{"formula": "CsBi4Te6", "sg": "C2/m", "xc": "GGA-PBE", "formation energy from the elements [eV per atom]": -0.38}
{"formula": "Heusler Co2TiAl", "sg": "Fm-3m", "xc": "PBE0", "lattice parameter a [Å]": 5.876, "lab value": "a = 5.85 Å (L2_1)"}
{"formula": "half-Heusler ZrNiSn", "xc": "PBE0", "polycrystalline shear modulus G [GPa]": 84.0, "E (polycrystalline average) [GPa]": 209, "Poisson coefficient ν in the isotropic approximation": 0.243, "single-crystal elastic constant C11 [GPa]": 262, "single-crystal elastic constant C12 [GPa]": 72.2, "single-crystal elastic constant C13 [GPa]": 72.2, "lab value": "shear modulus = 75.1 GPa (half-Heusler, isotropic polycrystal, printed as c44, RUS), Young's modulus = 187.7 GPa (half-Heusler, polycrystal, RUS), Poisson's ratio = 0.262 (half-Heusler, polycrystal, RUS)"}
{"formula": "β-SeCl4", "xc": "PBE+D3", "formation energy from the elements [eV per atom]": -0.49, "lab value": "formation enthalpy = -189.54 kJ/mol (298 K)"}
{"formula": "FeCr2O4", "sg": "Fd-3m", "xc": "r²SCAN+U", "bulk modulus B0 [GPa]": 193, "lab value": "bulk modulus = 184.8 GPa (normal spinel, literature compression study)"}
{"formula": "Ba2CuTeO6", "sg": "C2/m", "xc": "MS2", "lattice parameter a [Å]": 10.288, "b [Å]": 5.715, "c-axis lattice parameter [Å]": 10.148, "interaxial angle β [°]": 107.60}
{"formula": "Tl2SnS3", "sg": "C2/m", "case": "after r2SCAN+rVV10 structural relaxation", "xc": "G0W0@r²SCAN, plus r²SCAN's shift by spin-orbit coupling", "calculated band-gap energy [eV]": 1.63, "lab value": "band gap = 1.44 eV (monoclinic)"}
{"formula": "zinc-blende AlP", "xc": "PBE+D3", "remark": "of the electrons alone, at long wavelengths", "refractive index": 2.84, "double refraction": 0.000, "lab value": "refractive index = 3 (zincblende, at 500 nm)"}